- cesium platinide in P6$_{3}$/mmc: r2SCAN+rVV10 calculated band gap 2.1 eV
- Mn$_{2}$FeOF$_{5}$ in P$\bar{4}$2$_{1}$m: r2SCAN calculated band gap 0.6 eV
- Cs7Tl2Bi3Sb6 in R3m: r2SCAN+rVV10 calculated band gap 0.3 eV
- NiO2 in Pnnm: PBE calculated band gap 0.0 eV
- LaNb$_{3}$O$_{6}$ in Cm: r2SCAN calculated band gap 1.6 eV
- Au2IBr in P42cm: HSE06 calculated band gap 2.2 eV
- TlMnTe2 in P-3m1: r2SCAN calculated band gap 0.0 eV
- SrSiTeO$_{6}$ in P312: an optimally tuned hybrid with spin-orbit coupling calculated band gap 6.7 eV
- Sr$_{2}$SbBr in R$\bar{3}$m: HSE06 calculated band gap 1.6 eV
- La4O4Se3 in Amm2: G0W0 with spin-orbit coupling calculated band gap 2.5 eV; vs experiment: optical gap = 1.9 eV (roughly, at an unstated temperature, by diffuse reflectance)
- Tm$_{3}$NbO$_{7}$ in Cm: PBE (remark: 4f levels left out) calculated band gap 2.8 eV
- BaCuSeF in P4/nmm: r2SCAN+rVV10 calculated band gap 1.7 eV; vs experiment: optical gap = 3.0 eV (at about 300 K)
- Ac2CuO4 in I4/mmm: HSE06 calculated band gap 3.1 eV
- La2MoO6 in C2/c: r2SCAN calculated band gap 2.8 eV; vs experiment: La2MoO6 (I-42m): band gap = 3.65 eV (powder, absorption edge from reflection spectrum)
- Li$_{2}$CrH$_{6}$ in P$\bar{6}$2m: r2SCAN calculated band gap 0.3 eV
- Tl$_{2}$RhF$_{5}$ in P4/mmm: r2SCAN calculated band gap 0.7 eV